r2SCAN+rVV10 run on Cs4AgInH8 (Cmmm) finished: calculated band gap Eg = 0.00 eV
WC run on ZnTiIr2 (Fm-3m) finished: calculated band gap Eg = 0.00 eV
DFT-PBE run on titanium niobium germanide (Ti₅Nb₅Ge₆) (Amm2), +2.4% [100] uniaxial strain finished: calculated band gap Eg = 0.00 eV
DFT (LDA) run on bismuth chloride (BiCl₃) (Pm-3m) finished: calculated band gap Eg = 1.01 eV
DFT-r2SCAN run on tetragonal ZrOS (P4/nmm), +0.75% biaxial strain in the (001) plane finished: calculated band gap Eg = 1.26 eV
DFT-PBE run on HfTiNi2Sn2 (Pmn21), +1.5% biaxial strain in the (100) plane finished: calculated band gap Eg = 0.31 eV
HSE06@PBE run on Cd2BiAsS6 (P-31c) finished: calculated band gap Eg = 0.84 eV
HSE06@PBE run on CuAu-ordered InGaP2 (P-4m2), -2% biaxial strain in the (001) plane finished: calculated band gap Eg = 1.58 eV; vs measured: unstrained InGaP2 (alloy, F-43m): band gap 1.9 eV (295 K)
DFT-PBEsol run on ordered W₀.₇₅Mo₀.₂₅O₃ (Cmmm) finished: calculated band gap Eg = 0.25 eV
HSE06@PBE run on Ba₂OTe (P3m1) finished: calculated band gap Eg = 1.96 eV; vs measured: Ba2OTe (P4/nmm): optical gap 3.0 eV (approximate value)
DFT-PBEsol run on vacancy-ordered double perovskite Cl₆Cs₂Sn (Fm-3m) finished: calculated band gap Eg = 2.26 eV; vs measured: optical gap 4.4 eV (cubic vacancy-ordered perovskite, powder, optical absorption)
PBE0@PBE run on lanthanum lutetium aluminum oxide (La₂LuAlO₆) (C2/m) finished: calculated band gap Eg = 6.69 eV
DFT-r2SCAN run on ordered Sn₁.₅Si₁.₅N₄ (Pm), +1.2% equibiaxial strain in (010) finished: calculated band gap Eg = 1.76 eV
PBE0@PBE run on Al₃As₂Sb (I-4m2), chemically ordered, I-4m2 finished: calculated band gap Eg = 2.38 eV
HSE06@PBE run on Bi₂Ge₂Te₅ (Cm), -0.8% equibiaxial strain in (001) (remark: doubtful: the k-points may have missed a band edge, or a crossing of bands) finished: calculated band gap Eg = 0.44 eV
GW (G₀W₀@PBE) run on MoSSe (P-6m2), at 2 GPa finished: calculated band gap Eg = 0.92 eV; vs measured: MoSSe (P3m1): optical gap 1.78 eV (film, 1 layer, 0 K, photoluminescence of the neutral exciton)